[r2SCAN+rVV10] CaSnSiS4 (#62): volume per atom = 25 Å3/atom
[r2SCAN+rVV10] Ac4Bi3Po (#166): volume per atom = 40 Å3/atom
[DFT (r2SCAN)] PdTlSb (#198): volume per atom = 25 Å3/atom
[DFT (r2SCAN)] KClO2 (potassium chlorite) (#63): volume per atom = 18 Å3/atom; vs experiment: volume = 18.07 Å³/atom (293 K, diffraction)
[DFT (r2SCAN)] NaCa2Mg5Pd2 (#127): volume per atom = 24 Å3/atom
[DFT (r2SCAN)] MnPdAs2 (#164): volume per atom = 17 Å3/atom
[DFT (r2SCAN)] K2AgSbS3 (P213): volume per atom = 28 Å3/atom
[DFT (r2SCAN)] Nb3AsSe3 (#176): volume per atom = 22 Å3/atom